AuTi in Pmma, at 9 GPa | SCAN | DOS within ~0.4 eV of E_F: 0.652 states/eV per atom | spin polarization near the Fermi level: 28.97 % | maximum spin magnetic moment on a single atom: 0.752 μB; vs measured: AuTi (orthorhombic Pmma) at ambient pressure: ordered moment 0.15 μB (for Ti, neutron diffraction)
NiCo2S4 in Fd-3m | DFT-r2SCAN | DOS within ~0.4 eV of E_F: 0.494 states/eV per atom
ordered ThPSe0.5S0.5 in P21/m | DFT (LDA) | DOS within ~0.4 eV of E_F: 0.266 states/eV per atom
Fe4LaP12 in Im-3, +2.25% biaxial strain in the (001) plane | DFT (LDA) (remark: doubtful) | DOS within ~0.4 eV of E_F: 0.292 states/eV per atom
CuAl2-type CrSb2 in I4/mcm, no spin | AM05 | DOS within ~0.4 eV of E_F: 1.099 states/eV per atom
thiospinel Co2FeS4 | optB86b-vdW | DOS within ~0.4 eV of E_F: 0.678 states/eV per atom
NbZr2Al3N6 in P3m1 | rVV10 | DOS within ~0.4 eV of E_F: 0.195 states/eV per atom
TiP in Fm-3m, started as rocksalt | DFT (LDA) | DOS within ~0.4 eV of E_F: 0.597 states/eV per atom | ΔE relative to P63/mmc: -56.24 meV atom⁻¹
Al2Zn3Ge3N8 in Cmm2, at 2.5 GPa | DFT-PBEsol (remark: doubtful) | DOS within ~0.4 eV of E_F: 0.025 states/eV per atom
Co4Hf4Si7 in I4/mmm, +3% biaxial strain in the (001) plane | DFT-PBE | DOS within ~0.4 eV of E_F: 0.480 states/eV per atom | strain energy E_s: 31.04 meV atom⁻¹ | mean biaxial stress (tension positive): 11.46 GPa
Fe5B2Si in I4/mcm, +1.5% uniaxial strain along [001], other dimensions held | RPBE | DOS within ~0.4 eV of E_F: 0.814 states/eV per atom | spin polarization near the Fermi level: -41.03 % | maximum spin magnetic moment on a single atom: 2.146 μB
MoNbTaSi6 in P2221, P2221 order with 100% unlike pairs | LAK | DOS within ~0.4 eV of E_F: 0.288 states/eV per atom
Co2Rh in P-6m2, -1% uniaxial strain along [0001] | DFT-PBE | DOS within ~0.4 eV of E_F: 1.134 states/eV per atom | spin polarization near the Fermi level: -28.32 % | maximum spin magnetic moment on a single atom: 1.922 μB | σ_uniaxial (tensile > 0): -3.480 GPa
ordered Hf0.5Ti0.5VO4 in P2 | RPBE | DOS within ~0.4 eV of E_F: 0.382 states/eV per atom | spin polarization near the Fermi level: 99.48 % | maximum spin magnetic moment on a single atom: 1.109 μB
HfZr2Ti3N6 in Cm, +3% biaxial strain in the (001) plane | LDA (VWN) | DOS within ~0.4 eV of E_F: 0.411 states/eV per atom
MoAl2 in P4/mmm | DFT-PBEsol | DOS within ~0.4 eV of E_F: 0.462 states/eV per atom
Co7Ti4Ge3Si3 in R3m | LAK | DOS within ~0.4 eV of E_F: 0.740 states/eV per atom
Al10NbW in P312 | DFT-PBE (remark: doubtful) | DOS within ~0.4 eV of E_F: 0.297 states/eV per atom
HfNbIr2O8 in C2/m, +2% uniaxial strain along [001], other dimensions held | DFT-PBE | DOS within ~0.4 eV of E_F: 0.320 states/eV per atom | strain energy E_s: 3.703 meV atom⁻¹ | σ_uniaxial (tensile > 0): 5.478 GPa
Sn in P4/nmm, +2% uniaxial strain along [001], other dimensions held | WC | DOS within ~0.4 eV of E_F: 0.545 states/eV per atom
Nb3HfO8 in Cmmm | DFT-PBEsol | DOS within ~0.4 eV of E_F: 0.546 states/eV per atom
TiTaNb5Ru7 in Amm2, -1% uniaxial strain along [100] | DFT-PBE | DOS within ~0.4 eV of E_F: 0.844 states/eV per atom | strain energy E_s: 1.437 meV atom⁻¹ | σ_uniaxial (tensile > 0): -2.925 GPa
Ru8Nb4TaTi3 in P4mm, at 4 GPa | DFT-PBE | DOS within ~0.4 eV of E_F: 0.776 states/eV per atom
NbSi5C6 in P3m1, +0.8% biaxial strain in the (0001) plane | DFT-PBE | DOS within ~0.4 eV of E_F: 0.193 states/eV per atom